Simulation summary

Compound & Symmetry & System & experimental value & Functional & Computed smallest direct gap [eV] \\
\hline
zinc-blende AlAs & F-43m & -1% biaxial strain in the (001) plane & unstrained AlAs (zinc blende, F-43m): smallest direct gap 2.9 eV (photoresponse of surface barrier contact) & WC & 1.906 \\
AuCu$_{7}$O$_{4}$ & P2/m & - & - & r²SCAN & 0.636 \\
cubic PbZrO$_{3}$ & - & - & - & PBE & 2.436 \\
stishovite (SiO2) & P42/mnm & - & optical gap 8.75 eV (single crystal, 290 K, optical absorption threshold) & HSEsol & 7.439 \\
ScInGaN$_{3}$ & P3m1 & - & - & PBEsol & 0.891 \\
h-BN & P63/mmc & +3.6% uniaxial strain along [1-100], other dimensions held & BN (hexagonal (layered), P63/mmc): smallest direct gap 6.42 eV (film, 300 K, photocurrent excitation spectroscopy) & GW (G₀W₀@PBE) & 4.881 \\
rutile TiO$_{2}$ & P4$_{2}$/mnm & under uniaxial strain of +1% in the [100] direction & unstrained TiO2 (rutile, P42/mnm): smallest direct gap 3.2 eV & PBE & 1.900 \\
Al$_{3}$Ta$_{3}$N$_{8}$ & P$\bar{6}$ & at a pressure of 15 GPa & - & LDA & 1.417 \\
BaFe2TiO6 & R3 & +2% uniaxial strain along [0001] & - & r²SCAN & 1.448 \\
MgZnSe$_{2}$ & P3m1 & (0001)-plane biaxial strain: +2.4%, cell clamped out of plane & - & HSE06 & 2.391 \\
SnC & P63mc & - & - & HSE06@PBE & 1.429 \\
SnSi$_{2}$Se$_{6}$ & C2 & - & - & HSE06@PBE & 1.693 \\
Ga2CS & R3m & - & - & GW (G₀W₀@PBE) & 1.928 \\
GeSiC$_{2}$ & P3m1 & - & - & PBEsol & 3.689 \\
WMoTe$_{4}$ & P$\bar{6}$m2 & - & - & rev-vdW-DF2 & 0.924 \\
InAlN2 & Pmn21 & on the lattice of GaAlN2 & Al0.5In0.5N (alloy, wurtzite, P63mc): optical gap 2.56 eV (film, sputtered on sapphire, degenerate n-type 10^20-10^21 cm-3, Burstein-Moss shifted) & PBE0@PBE & 3.430 \\